formula  space group  system  theory  volume [Å³/atom]  observed
lithium oxide (Li2O)  Fm-3m, #225  +1% biaxial strain in the (001) plane  GGA-PBEsol  8.2  unstrained Li2O (Fm-3m): volume 8.18 Å³/atom (diffraction)